Relaxed structures from a DFT study of Re on Bi's site in Bi2Se3 (R-3m)

They can include metastable forms and reference structures, such as a clean host or a free molecule. Learned potentials proposed many of the starting structures, and made any amorphous part.

A periodic cell (Bi37ReSe57, atomic moments summing to 1.9 μB), relaxed in r2SCAN+rVV10:
95
Lattice="-4.1447 9.5717 -9.76 -14.5063 3.5894 0 -4.1447 11.9646 9.76" pbc="T T T"
Bi -16.579 11.963 -7.82
Bi -12.431 11.979 -7.813
Bi -8.292 11.957 -7.823
Se -4.143 7.173 -6.271
Se -14.508 10.771 -6.268
Se -10.363 10.757 -6.27
Se -6.219 10.759 -6.269
Se -16.577 14.359 -6.265
Se -8.283 14.357 -6.275
Se -12.415 14.383 -6.249
Se -10.355 5.98 -3.481
Se -6.2 5.985 -3.469
Se -16.583 9.57 -3.477
Se -12.429 9.564 -3.474
Se -8.273 9.572 -3.466
Se -4.134 9.565 -3.486
Se -10.307 13.123 -3.454
Se -6.215 13.15 -3.475
Se -14.49 13.155 -3.465
Se -16.569 16.743 -3.48
Se -12.453 16.719 -3.466
Se -8.308 16.747 -3.487
Bi -12.431 4.776 -1.932
Bi -8.29 4.787 -1.913
Bi -4.138 4.784 -1.935
Bi -14.497 8.358 -1.926
Bi -10.355 8.365 -1.912
Bi -6.199 8.372 -1.916
Bi -12.428 11.937 -1.889
Bi -16.572 11.957 -1.928
Bi -8.291 11.96 -1.933
Bi -10.337 15.542 -1.884
Bi -18.643 15.558 -1.938
Bi -14.477 15.562 -1.949
Bi -6.224 15.567 -1.924
Bi -8.302 19.147 -1.944
Bi -16.584 19.158 -1.93
Bi -12.442 19.156 -1.92
Se -0.007 0.006 0.004
Se -10.357 3.591 0.008
Se -6.21 3.596 0.01
Se -2.071 3.58 0.004
Se -12.431 7.175 0.005
Se -8.283 7.183 0.004
Se -14.49 10.751 -0.006
Se -10.339 10.759 0.019
Se -12.448 14.345 0.013
Se -8.3 14.347 0.01
Se -14.523 17.94 -0.008
Se -10.363 17.93 0.008
Se -18.657 17.955 -0.013
Se -20.734 21.533 0.002
Se -16.578 21.544 0.001
Se -12.445 21.517 0.008
Se -4.133 7.417 0.182
Se -5.995 10.652 0.162
Se -16.793 14.237 0.157
Re -4.145 9.577 1.67
Bi -14.513 5.992 1.947
Bi -6.19 6.013 1.932
Bi -16.596 9.591 1.934
Bi -8.234 9.576 1.942
Bi -6.189 13.132 1.936
Bi -14.558 13.158 1.934
Bi -16.618 16.72 1.926
Bi -12.451 16.741 1.934
Bi -8.286 16.734 1.942
Bi -18.66 20.327 1.944
Bi -14.53 20.317 1.94
Bi -10.367 20.329 1.934
Bi -10.348 5.986 1.953
Bi -12.427 9.565 1.961
Bi -10.378 13.15 1.954
Se -5.901 8.545 3.218
Se -16.89 12.128 3.208
Se -18.655 15.204 3.219
Se -14.507 8.399 3.511
Se -10.322 8.373 3.506
Se -12.474 11.96 3.502
Se -8.276 11.966 3.493
Se -14.534 15.542 3.481
Se -6.196 15.534 3.503
Se -10.374 15.554 3.495
Se -16.611 19.116 3.501
Se -12.442 19.136 3.49
Se -14.533 10.781 6.265
Se -10.361 10.782 6.281
Se -6.227 10.765 6.271
Se -16.59 14.354 6.26
Se -12.438 14.362 6.283
Se -8.29 14.415 6.303
Se -18.65 17.918 6.27
Bi -14.522 13.169 7.827
Bi -10.377 13.176 7.857
Bi -6.207 13.164 7.853

A periodic cell (Bi37ReSe57, charge +1, atomic moments summing to 2.7 μB), relaxed in r2SCAN+rVV10:
95
Lattice="-4.1447 9.5717 -9.76 -14.5063 3.5894 0 -4.1447 11.9646 9.76" pbc="T T T"
Se -4.153 9.58 -9.748
Bi -16.572 11.962 -7.818
Bi -12.432 11.969 -7.816
Bi -8.293 11.957 -7.814
Se -4.139 7.173 -6.271
Se -14.505 10.767 -6.268
Se -10.364 10.758 -6.265
Se -6.214 10.765 -6.267
Se -16.571 14.358 -6.268
Se -12.409 14.382 -6.269
Se -8.283 14.359 -6.275
Se -10.359 5.979 -3.468
Se -6.209 5.986 -3.464
Se -16.576 9.568 -3.464
Se -12.429 9.561 -3.467
Se -8.28 9.567 -3.462
Se -4.135 9.565 -3.488
Se -14.485 13.152 -3.462
Se -6.213 13.152 -3.463
Se -12.441 16.733 -3.453
Se -16.572 16.751 -3.472
Se -8.313 16.753 -3.472
Se -10.309 13.133 -3.445
Bi -14.475 15.569 -1.95
Bi -12.431 4.778 -1.918
Bi -8.297 4.784 -1.906
Bi -4.143 4.766 -1.934
Bi -14.491 8.356 -1.916
Bi -10.364 8.361 -1.902
Bi -6.213 8.371 -1.936
Bi -12.428 11.933 -1.884
Bi -16.568 11.958 -1.941
Bi -8.298 11.966 -1.932
Bi -18.645 15.556 -1.94
Bi -10.335 15.557 -1.873
Bi -6.222 15.569 -1.913
Bi -8.288 19.147 -1.922
Bi -16.588 19.162 -1.919
Bi -12.44 19.174 -1.895
Se -10.354 3.591 0.013
Se -6.209 3.609 0.021
Se -2.075 3.601 0.018
Se -12.431 7.175 0.011
Se -8.279 7.183 0.008
Se -14.491 10.752 -0.002
Se -10.343 10.762 0.024
Se -12.452 14.346 0.017
Se -8.289 14.338 0.023
Se -18.657 17.949 -0.01
Se -14.531 17.935 0.005
Se -10.363 17.933 0.013
Se -20.733 21.532 0.006
Se -16.579 21.544 0.005
Se -12.445 21.526 0.017
Se -4.138 7.435 0.171
Se -5.99 10.636 0.17
Se -16.795 14.226 0.16
Re -4.137 9.573 1.675
Bi -14.506 5.989 1.945
Bi -10.353 5.987 1.943
Bi -6.192 5.994 1.918
Bi -16.602 9.581 1.924
Bi -8.267 9.582 1.926
Bi -6.218 13.124 1.92
Bi -14.54 13.172 1.921
Bi -16.585 16.715 1.911
Bi -12.438 16.75 1.944
Bi -8.283 16.739 1.944
Bi -18.656 20.329 1.937
Bi -14.521 20.326 1.945
Bi -10.362 20.338 1.945
Bi -12.431 9.567 1.95
Bi -10.378 13.157 1.956
Se -5.915 8.547 3.202
Se -16.879 12.129 3.213
Se -18.655 15.209 3.21
Se -14.521 8.401 3.493
Se -10.325 8.376 3.497
Se -12.477 11.963 3.493
Se -8.286 11.965 3.492
Se -14.521 15.547 3.482
Se -6.197 15.521 3.487
Se -10.37 15.558 3.496
Se -16.605 19.102 3.485
Se -12.44 19.142 3.493
Se -14.534 10.778 6.282
Se -10.358 10.789 6.295
Se -6.229 10.771 6.292
Se -16.59 14.355 6.278
Se -12.44 14.36 6.294
Se -8.292 14.408 6.313
Se -18.654 17.915 6.284
Bi -14.52 13.169 7.84
Bi -10.388 13.166 7.868
Bi -6.199 13.155 7.864

A periodic cell (Bi37ReSe57, charge +3, atomic moments summing to 1 μB), relaxed in r2SCAN+rVV10:
95
Lattice="-4.1447 9.5717 -9.76 -14.5063 3.5894 0 -4.1447 11.9646 9.76" pbc="T T T"
Bi -12.458 11.947 -7.822
Bi -8.289 11.928 -7.813
Bi -16.586 11.968 -7.83
Se -4.146 7.184 -6.273
Se -10.376 10.749 -6.268
Se -14.52 10.758 -6.276
Se -6.214 10.755 -6.265
Se -8.299 14.347 -6.292
Se -16.573 14.364 -6.277
Se -12.395 14.382 -6.294
Se -10.371 5.986 -3.508
Se -6.219 6 -3.497
Se -16.583 9.596 -3.489
Se -12.435 9.564 -3.5
Se -8.282 9.571 -3.489
Se -4.134 9.569 -3.51
Se -14.508 13.146 -3.495
Se -10.32 13.132 -3.473
Se -6.213 13.149 -3.491
Se -16.586 16.746 -3.509
Se -12.465 16.733 -3.489
Se -8.325 16.772 -3.532
Bi -4.155 4.776 -1.972
Bi -6.229 8.374 -1.962
Bi -16.593 11.968 -1.956
Bi -8.307 11.972 -1.964
Bi -18.656 15.558 -1.961
Bi -14.494 15.575 -1.98
Bi -6.219 15.581 -1.951
Bi -8.284 19.161 -1.959
Bi -8.318 4.802 -1.939
Bi -14.498 8.372 -1.939
Bi -10.369 8.356 -1.938
Bi -12.456 11.938 -1.933
Bi -10.339 15.58 -1.931
Bi -16.615 19.169 -1.948
Bi -12.426 19.185 -1.948
Se -0.018 0.016 -0.015
Se -10.364 3.604 -0.005
Se -2.086 3.61 0.006
Se -6.213 3.65 0.035
Se -12.437 7.183 -0.002
Se -8.284 7.198 -0.001
Se -14.498 10.76 -0.015
Se -10.333 10.758 0.032
Se -12.468 14.344 0.007
Se -8.3 14.342 0.012
Se -14.552 17.927 -0.012
Se -10.379 17.941 -0.024
Se -18.682 17.959 -0.04
Se -20.745 21.539 -0.023
Se -12.461 21.527 -0.009
Se -16.592 21.553 -0.023
Se -4.147 7.485 0.198
Se -5.968 10.629 0.193
Se -16.852 14.212 0.19
Re -4.182 9.568 1.772
Bi -6.21 5.926 1.868
Bi -14.514 5.979 1.935
Bi -10.372 5.99 1.913
Bi -16.616 9.553 1.901
Bi -12.477 9.582 1.936
Bi -8.344 9.616 1.877
Bi -14.512 13.21 1.886
Bi -6.258 13.156 1.891
Bi -16.548 16.753 1.867
Bi -12.418 16.779 1.934
Bi -8.295 16.764 1.932
Bi -18.674 20.327 1.911
Bi -14.512 20.341 1.933
Bi -10.361 20.341 1.933
Bi -10.395 13.193 1.956
Se -5.899 8.57 3.167
Se -16.885 12.148 3.175
Se -18.649 15.213 3.166
Se -14.55 8.402 3.487
Se -10.341 8.407 3.474
Se -12.51 11.996 3.482
Se -8.305 11.979 3.477
Se -6.219 15.526 3.472
Se -14.523 15.573 3.455
Se -10.374 15.581 3.499
Se -16.609 19.09 3.455
Se -12.443 19.155 3.488
Se -14.539 10.789 6.241
Se -6.23 10.778 6.229
Se -16.606 14.362 6.224
Se -10.379 10.803 6.259
Se -12.447 14.379 6.264
Se -8.301 14.421 6.28
Se -18.666 17.935 6.25
Bi -14.528 13.184 7.803
Bi -10.398 13.156 7.821
Bi -6.2 13.17 7.818
Bi -16.587 16.75 7.806

A periodic cell (Bi19ReSe30, charge +4), relaxed in HSE06 with forces of up to 0.17 eV/Å left:
50
Lattice="-10.3616 3.5894 0 -4.1447 -4.7858 -9.76 -6.217 -5.9823 9.76" pbc="T T T"
Bi -12.395 -2.363 -7.791
Bi -8.272 -2.446 -7.826
Se -10.356 -3.662 -6.316
Se -6.208 -3.642 -6.308
Se -14.515 -3.547 -6.316
Se -12.39 0.036 -6.288
Se -16.62 -4.77 -3.487
Se -12.457 -4.759 -3.413
Se -8.242 -4.797 -3.418
Se -10.346 -1.254 -3.394
Se -14.485 -1.224 -3.436
Se -6.185 -1.195 -3.437
Bi -14.512 -5.996 -1.955
Bi -18.647 -5.933 -1.954
Bi -10.345 1.248 -1.966
Bi -10.349 -6.003 -1.905
Bi -6.22 -5.999 -1.911
Bi -12.481 -2.404 -1.891
Bi -8.317 -2.402 -1.933
Bi -4.155 -2.407 -1.904
Se -8.309 -7.201 0.01
Se -16.583 -7.122 0.045
Se -12.453 -7.116 0.028
Se -4.184 0.012 -0.016
Se -0.052 -0.019 0.045
Se -10.284 -3.621 0.058
Se -8.276 -0.036 0.094
Se -12.732 -0.157 0.248
Se -5.924 -3.778 0.254
Se -14.498 -3.265 0.273
Bi -1.974 -1.164 1.848
Bi -16.552 -4.868 1.869
Bi -12.493 -4.845 1.901
Bi -8.359 -4.727 1.87
Re -14.528 -1.173 1.864
Bi -6.291 -1.19 1.864
Bi -10.383 -1.124 1.901
Bi -10.341 -8.369 1.96
Se -5.88 -5.805 3.152
Se -4.134 -2.778 3.157
Se -12.75 -2.208 3.172
Se -10.362 -5.928 3.448
Se -8.356 -2.353 3.412
Se -14.498 -5.993 3.458
Se -8.292 -7.198 6.336
Se -14.572 -3.617 6.28
Se -6.242 -3.61 6.303
Se -10.388 -3.54 6.304
Bi -12.416 -4.806 7.821
Bi -8.302 -4.778 7.85

A periodic cell (Bi19ReSe30, charge +3, net moment 1 μB), relaxed in HSE06:
50
Lattice="-10.3616 3.5894 0 -4.1447 -4.7858 -9.76 -6.217 -5.9823 9.76" pbc="T T T"
Bi -12.389 -2.372 -7.802
Bi -8.278 -2.437 -7.82
Se -14.499 -3.55 -6.311
Se -10.351 -3.628 -6.295
Se -6.212 -3.629 -6.302
Se -12.397 0.037 -6.296
Se -16.61 -4.78 -3.46
Se -12.461 -4.771 -3.415
Se -8.266 -4.795 -3.43
Se -14.489 -1.216 -3.433
Se -10.331 -1.248 -3.411
Se -6.186 -1.199 -3.429
Bi -14.517 -6.005 -1.939
Bi -10.357 -6.004 -1.906
Bi -6.236 -5.995 -1.91
Bi -18.655 -5.944 -1.938
Bi -12.471 -2.403 -1.905
Bi -8.317 -2.4 -1.937
Bi -4.148 -2.401 -1.898
Bi -10.338 1.237 -1.948
Se -8.304 -7.202 0.003
Se -16.584 -7.137 0.035
Se -12.445 -7.136 0.015
Se -4.177 0.016 -0.011
Se -0.05 -0.017 0.028
Se -10.292 -3.62 0.055
Se -8.304 -0.029 0.067
Se -5.942 -3.755 0.234
Se -14.5 -3.285 0.222
Se -12.716 -0.15 0.225
Re -14.521 -1.196 1.81
Bi -16.553 -4.842 1.878
Bi -12.489 -4.817 1.906
Bi -8.341 -4.731 1.875
Bi -6.253 -1.209 1.902
Bi -2.007 -1.198 1.888
Bi -10.373 -1.128 1.895
Bi -10.35 -8.373 1.952
Se -5.884 -5.8 3.156
Se -4.141 -2.747 3.162
Se -12.738 -2.2 3.171
Se -10.353 -5.928 3.443
Se -8.355 -2.36 3.421
Se -14.504 -5.981 3.463
Se -8.295 -7.209 6.336
Se -14.57 -3.621 6.287
Se -6.24 -3.608 6.306
Se -10.397 -3.543 6.317
Bi -12.424 -4.8 7.841
Bi -8.294 -4.788 7.86

A periodic cell (Bi19ReSe30, charge +2, net moment 2 μB), relaxed in HSE06 with forces of up to 0.10 eV/Å left:
50
Lattice="-10.3616 3.5894 0 -4.1447 -4.7858 -9.76 -6.217 -5.9823 9.76" pbc="T T T"
Bi -12.395 -2.385 -7.805
Bi -8.278 -2.418 -7.811
Se -14.503 -3.57 -6.312
Se -10.338 -3.619 -6.296
Se -6.223 -3.62 -6.294
Se -12.403 0.026 -6.288
Se -16.604 -4.793 -3.444
Se -12.462 -4.785 -3.412
Se -8.275 -4.803 -3.422
Se -14.485 -1.219 -3.438
Se -10.323 -1.242 -3.417
Se -6.194 -1.186 -3.431
Bi -18.669 -5.959 -1.903
Bi -14.534 -6.008 -1.937
Bi -10.368 -6.005 -1.888
Bi -6.237 -6.001 -1.918
Bi -12.461 -2.409 -1.906
Bi -8.315 -2.391 -1.932
Bi -4.147 -2.389 -1.916
Bi -10.329 1.236 -1.939
Se -16.589 -7.154 0.029
Se -12.437 -7.151 0.025
Se -8.296 -7.198 0.005
Se -10.303 -3.601 0.037
Se -8.321 -0.02 0.038
Se -4.186 -0.001 -0.002
Se -0.032 -0.006 0.013
Se -5.96 -3.746 0.188
Se -14.483 -3.329 0.198
Se -12.703 -0.136 0.179
Re -14.512 -1.212 1.7
Bi -16.562 -4.805 1.91
Bi -12.464 -4.788 1.923
Bi -8.318 -4.736 1.884
Bi -6.196 -1.23 1.911
Bi -2.068 -1.231 1.919
Bi -10.374 -1.136 1.888
Bi -10.357 -8.383 1.956
Se -5.904 -5.782 3.14
Se -4.152 -2.735 3.192
Se -12.738 -2.189 3.153
Se -8.359 -2.365 3.413
Se -14.49 -5.968 3.466
Se -10.316 -5.933 3.452
Se -8.298 -7.191 6.339
Se -14.565 -3.62 6.297
Se -6.253 -3.604 6.336
Se -10.405 -3.547 6.326
Bi -12.434 -4.785 7.866
Bi -8.285 -4.775 7.887

A periodic cell (Bi19ReSe30, charge +1, net moment 3 μB), relaxed in HSE06:
50
Lattice="-10.3616 3.5894 0 -4.1447 -4.7858 -9.76 -6.217 -5.9823 9.76" pbc="T T T"
Bi -12.409 -2.39 -7.809
Bi -8.284 -2.414 -7.824
Se -14.512 -3.578 -6.312
Se -10.346 -3.617 -6.303
Se -6.232 -3.616 -6.299
Se -12.406 0.035 -6.292
Se -16.599 -4.798 -3.442
Se -12.465 -4.791 -3.419
Se -8.29 -4.794 -3.421
Se -14.504 -1.216 -3.448
Se -10.323 -1.23 -3.413
Se -6.223 -1.192 -3.425
Bi -18.667 -5.957 -1.891
Bi -14.531 -6.009 -1.933
Bi -10.371 -5.99 -1.88
Bi -6.231 -5.989 -1.926
Bi -12.452 -2.411 -1.907
Bi -8.318 -2.383 -1.919
Bi -4.146 -2.384 -1.935
Bi -10.34 1.237 -1.914
Se -16.59 -7.164 0.021
Se -12.44 -7.165 0.018
Se -8.303 -7.198 0.003
Se -10.34 -3.589 0.016
Se -8.297 -0.008 0.027
Se -4.165 -0.002 -0.005
Se -0.026 -0.003 0.012
Se -5.983 -3.721 0.156
Se -14.493 -3.328 0.168
Se -12.662 -0.123 0.159
Re -14.503 -1.194 1.65
Bi -16.549 -4.772 1.928
Bi -12.45 -4.77 1.922
Bi -8.266 -4.77 1.917
Bi -10.397 -1.192 1.915
Bi -6.214 -1.24 1.908
Bi -2.068 -1.234 1.913
Bi -10.362 -8.366 1.961
Se -5.907 -5.805 3.176
Se -4.146 -2.739 3.172
Se -12.736 -2.217 3.18
Se -8.315 -2.393 3.44
Se -14.493 -5.971 3.453
Se -10.341 -5.944 3.466
Se -8.27 -7.177 6.323
Se -14.566 -3.627 6.334
Se -6.234 -3.59 6.338
Se -10.4 -3.542 6.331
Bi -12.453 -4.793 7.895
Bi -8.286 -4.771 7.875

A periodic cell (Bi19ReSe30, net moment 2 μB), relaxed in HSE06:
50
Lattice="-10.3616 3.5894 0 -4.1447 -4.7858 -9.76 -6.217 -5.9823 9.76" pbc="T T T"
Bi -12.415 -2.391 -7.817
Bi -8.291 -2.395 -7.822
Se -14.511 -3.581 -6.316
Se -10.349 -3.606 -6.301
Se -6.245 -3.595 -6.287
Se -12.414 0.041 -6.286
Se -16.582 -4.801 -3.436
Se -12.47 -4.802 -3.406
Se -8.301 -4.798 -3.418
Se -14.514 -1.216 -3.433
Se -10.291 -1.216 -3.413
Se -6.217 -1.209 -3.419
Bi -18.68 -5.973 -1.884
Bi -14.533 -6.008 -1.929
Bi -10.376 -5.989 -1.882
Bi -6.231 -5.993 -1.91
Bi -12.459 -2.406 -1.88
Bi -8.303 -2.38 -1.914
Bi -4.147 -2.39 -1.922
Bi -10.338 1.218 -1.911
Se -10.358 -10.755 -0.006
Se -16.593 -7.198 0.002
Se -12.437 -7.177 0.017
Se -8.308 -7.202 -0.003
Se -10.349 -3.589 0.005
Se -8.3 -0.006 0.015
Se -4.168 0.001 -0.007
Se -14.485 -3.33 0.142
Se -5.986 -3.716 0.152
Se -12.652 -0.119 0.165
Re -14.504 -1.196 1.654
Bi -16.56 -4.756 1.934
Bi -8.247 -4.78 1.929
Bi -12.461 -4.747 1.907
Bi -10.415 -1.194 1.9
Bi -6.204 -1.249 1.92
Bi -2.086 -1.235 1.925
Bi -10.374 -8.362 1.964
Se -4.137 -2.72 3.15
Se -5.912 -5.815 3.159
Se -12.728 -2.218 3.178
Se -8.31 -2.402 3.439
Se -14.496 -5.953 3.455
Se -10.341 -5.942 3.459
Se -8.268 -7.184 6.327
Se -14.568 -3.625 6.329
Se -6.234 -3.598 6.329
Se -10.392 -3.548 6.333
Bi -12.45 -4.78 7.897
Bi -8.277 -4.779 7.876

A periodic cell (Bi19ReSe30, charge -2), relaxed in HSE06 with forces of up to 0.16 eV/Å left:
50
Lattice="-10.3616 3.5894 0 -4.1447 -4.7858 -9.76 -6.217 -5.9823 9.76" pbc="T T T"
Bi -8.285 -2.388 -7.853
Bi -12.413 -2.408 -7.846
Se -14.53 -3.588 -6.353
Se -10.345 -3.607 -6.319
Se -6.239 -3.623 -6.333
Se -12.391 0.034 -6.343
Se -16.561 -4.836 -3.399
Se -12.454 -4.792 -3.393
Se -8.325 -4.787 -3.399
Se -14.533 -1.216 -3.403
Se -10.308 -1.211 -3.391
Se -6.252 -1.213 -3.391
Bi -18.68 -5.975 -1.873
Bi -14.524 -6.005 -1.918
Bi -10.371 -5.972 -1.878
Bi -6.21 -5.971 -1.871
Bi -8.306 -2.372 -1.889
Bi -4.16 -2.402 -1.902
Bi -10.353 1.22 -1.907
Bi -12.435 -2.409 -1.844
Se -10.357 -10.758 0.011
Se -16.579 -7.191 0.016
Se -12.428 -7.225 0.016
Se -8.318 -7.199 -0.008
Se -10.39 -3.588 -0.016
Se -8.286 0.019 -0.034
Se -4.179 0 -0.011
Se -6.012 -3.721 0.124
Se -14.479 -3.3 0.153
Se -12.674 -0.139 0.172
Re -14.518 -1.174 1.67
Bi -10.361 -8.355 1.929
Bi -16.548 -4.738 1.905
Bi -12.426 -4.737 1.927
Bi -6.188 -1.258 1.926
Bi -10.424 -1.227 1.899
Bi -2.103 -1.244 1.893
Bi -8.226 -4.8 1.954
Se -5.853 -5.771 3.147
Se -12.769 -2.186 3.124
Se -4.146 -2.743 3.152
Se -14.509 -5.936 3.432
Se -8.301 -2.428 3.432
Se -10.329 -5.936 3.478
Se -8.268 -7.199 6.344
Se -14.576 -3.627 6.339
Se -6.213 -3.601 6.343
Se -10.358 -3.531 6.349
Bi -12.482 -4.786 7.918
Bi -8.289 -4.76 7.88

A periodic cell (Bi19ReSe30, charge -2, net moment 2 μB), relaxed in HSE06:
50
Lattice="-10.3616 3.5894 0 -4.1447 -4.7858 -9.76 -6.217 -5.9823 9.76" pbc="T T T"
Se -4.176 -4.784 -9.735
Bi -12.413 -2.399 -7.83
Bi -8.277 -2.4 -7.841
Se -14.532 -3.595 -6.358
Se -10.346 -3.614 -6.331
Se -6.23 -3.625 -6.34
Se -12.384 0.035 -6.35
Se -16.599 -4.828 -3.377
Se -12.453 -4.812 -3.384
Se -8.29 -4.813 -3.392
Se -14.501 -1.21 -3.396
Se -10.276 -1.217 -3.384
Se -6.201 -1.176 -3.396
Bi -18.69 -5.979 -1.853
Bi -14.538 -5.992 -1.882
Bi -10.372 -5.99 -1.872
Bi -6.227 -5.989 -1.884
Bi -12.436 -2.408 -1.897
Bi -8.278 -2.386 -1.909
Bi -4.138 -2.383 -1.902
Bi -10.359 1.22 -1.874
Se -16.588 -7.17 0.028
Se -12.427 -7.19 0.018
Se -8.297 -7.194 0
Se -10.33 -3.595 -0.013
Se -8.324 -0.008 -0.006
Se -4.183 0.002 0.002
Se -6.009 -3.715 0.126
Se -14.456 -3.335 0.119
Se -12.654 -0.127 0.12
Re -14.504 -1.181 1.63
Bi -10.353 -8.363 1.939
Bi -8.248 -4.77 1.901
Bi -16.52 -4.738 1.911
Bi -12.424 -4.748 1.897
Bi -2.103 -1.257 1.91
Bi -10.423 -1.209 1.889
Bi -6.221 -1.247 1.91
Se -5.912 -5.778 3.146
Se -4.189 -2.728 3.141
Se -12.744 -2.21 3.134
Se -14.48 -5.945 3.419
Se -10.321 -5.927 3.438
Se -8.346 -2.396 3.411
Se -8.282 -7.183 6.352
Se -14.589 -3.629 6.368
Se -6.232 -3.607 6.366
Se -10.403 -3.533 6.393
Bi -12.475 -4.786 7.935
Bi -8.297 -4.766 7.898

A periodic cell (Bi19ReSe30, charge +4), relaxed in DD-RSH-CAM with forces of up to 0.11 eV/Å left:
50
Lattice="-10.3616 3.5894 0 -4.1447 -4.7858 -9.76 -6.217 -5.9823 9.76" pbc="T T T"
Bi -12.395 -2.364 -7.786
Bi -8.274 -2.442 -7.819
Se -10.352 -3.664 -6.298
Se -6.213 -3.644 -6.29
Se -14.518 -3.548 -6.302
Se -12.392 0.04 -6.271
Se -16.619 -4.768 -3.503
Se -6.185 -1.195 -3.454
Se -12.455 -4.756 -3.43
Se -8.24 -4.796 -3.431
Se -10.349 -1.255 -3.408
Se -14.485 -1.226 -3.447
Bi -14.513 -5.994 -1.961
Bi -18.647 -5.937 -1.96
Bi -10.346 1.248 -1.972
Bi -10.349 -6.002 -1.911
Bi -6.22 -5.999 -1.914
Bi -12.476 -2.405 -1.892
Bi -8.315 -2.4 -1.935
Bi -4.157 -2.407 -1.907
Se -8.31 -7.203 0.012
Se -16.582 -7.123 0.044
Se -12.454 -7.116 0.027
Se -4.183 0.013 -0.017
Se -0.049 -0.019 0.045
Se -10.285 -3.62 0.056
Se -8.277 -0.031 0.09
Se -12.727 -0.152 0.245
Se -5.93 -3.775 0.256
Se -14.499 -3.272 0.273
Bi -16.553 -4.855 1.882
Bi -12.488 -4.836 1.911
Bi -8.347 -4.735 1.883
Re -14.525 -1.178 1.855
Bi -6.282 -1.197 1.874
Bi -1.986 -1.171 1.857
Bi -10.384 -1.129 1.906
Bi -10.346 -8.371 1.968
Se -5.877 -5.804 3.163
Se -4.136 -2.783 3.162
Se -12.752 -2.205 3.179
Se -8.354 -2.354 3.428
Se -14.498 -5.987 3.475
Se -10.362 -5.928 3.47
Se -8.297 -7.201 6.321
Se -14.57 -3.616 6.257
Se -6.241 -3.612 6.286
Se -10.385 -3.542 6.288
Bi -12.419 -4.801 7.813
Bi -8.303 -4.778 7.844

A periodic cell (Bi19ReSe30, charge +3, net moment 1 μB), relaxed in DD-RSH-CAM with forces of up to 0.16 eV/Å left:
50
Lattice="-10.3616 3.5894 0 -4.1447 -4.7858 -9.76 -6.217 -5.9823 9.76" pbc="T T T"
Bi -12.394 -2.373 -7.799
Bi -8.281 -2.428 -7.814
Se -14.504 -3.552 -6.298
Se -10.348 -3.628 -6.28
Se -6.221 -3.621 -6.282
Se -12.408 0.039 -6.278
Se -16.609 -4.778 -3.476
Se -12.458 -4.772 -3.434
Se -8.265 -4.793 -3.442
Se -14.49 -1.219 -3.443
Se -10.333 -1.247 -3.431
Se -6.18 -1.199 -3.447
Bi -10.336 1.237 -1.955
Bi -18.654 -5.95 -1.943
Bi -14.516 -6.004 -1.945
Bi -10.358 -6.003 -1.911
Bi -6.236 -5.995 -1.914
Bi -12.463 -2.405 -1.906
Bi -8.316 -2.393 -1.943
Bi -4.149 -2.401 -1.901
Se -8.307 -7.204 0.002
Se -16.583 -7.138 0.031
Se -12.446 -7.137 0.011
Se -10.295 -3.618 0.05
Se -4.178 0.017 -0.013
Se -0.049 -0.02 0.026
Se -8.298 -0.025 0.06
Se -5.959 -3.748 0.225
Se -14.5 -3.304 0.211
Se -12.694 -0.135 0.213
Re -14.516 -1.195 1.777
Bi -16.555 -4.82 1.896
Bi -12.483 -4.804 1.92
Bi -8.323 -4.743 1.896
Bi -6.245 -1.219 1.913
Bi -2.026 -1.204 1.904
Bi -10.38 -1.14 1.905
Bi -10.357 -8.374 1.962
Se -5.892 -5.797 3.175
Se -4.148 -2.748 3.183
Se -12.736 -2.201 3.183
Se -8.348 -2.364 3.442
Se -14.505 -5.974 3.481
Se -10.35 -5.933 3.469
Se -8.3 -7.214 6.322
Se -14.564 -3.623 6.264
Se -6.239 -3.61 6.294
Se -10.389 -3.548 6.303
Bi -12.427 -4.796 7.837
Bi -8.292 -4.79 7.856

A periodic cell (Bi19ReSe30, charge +2, net moment 2 μB), relaxed in DD-RSH-CAM with forces of up to 0.11 eV/Å left:
50
Lattice="-10.3616 3.5894 0 -4.1447 -4.7858 -9.76 -6.217 -5.9823 9.76" pbc="T T T"
Bi -12.396 -2.388 -7.8
Bi -8.278 -2.418 -7.805
Se -14.504 -3.568 -6.296
Se -10.337 -3.618 -6.281
Se -6.221 -3.62 -6.278
Se -12.403 0.028 -6.272
Se -16.607 -4.792 -3.458
Se -14.482 -1.219 -3.451
Se -6.194 -1.182 -3.453
Se -12.458 -4.785 -3.429
Se -8.273 -4.803 -3.436
Se -10.323 -1.242 -3.438
Bi -18.669 -5.962 -1.908
Bi -14.533 -6.006 -1.943
Bi -10.368 -6.004 -1.892
Bi -6.237 -6 -1.922
Bi -12.453 -2.41 -1.91
Bi -8.312 -2.387 -1.939
Bi -4.149 -2.388 -1.919
Bi -10.33 1.235 -1.947
Se -16.586 -7.154 0.029
Se -8.293 -7.196 0.007
Se -12.436 -7.149 0.025
Se -10.306 -3.596 0.032
Se -8.321 -0.019 0.03
Se -4.189 -0.003 -0.004
Se -0.03 -0.007 0.012
Se -5.978 -3.742 0.184
Se -14.48 -3.333 0.195
Se -12.692 -0.13 0.169
Re -14.513 -1.209 1.693
Bi -16.56 -4.799 1.921
Bi -12.46 -4.781 1.937
Bi -8.309 -4.742 1.9
Bi -6.201 -1.232 1.915
Bi -2.068 -1.233 1.922
Bi -10.383 -1.144 1.898
Bi -10.358 -8.382 1.965
Se -5.912 -5.786 3.16
Se -4.154 -2.737 3.197
Se -12.739 -2.194 3.173
Se -8.357 -2.368 3.435
Se -14.488 -5.969 3.487
Se -10.318 -5.937 3.48
Se -8.301 -7.192 6.322
Se -14.564 -3.619 6.276
Se -6.254 -3.607 6.325
Se -10.404 -3.549 6.31
Bi -12.437 -4.782 7.859
Bi -8.288 -4.775 7.881
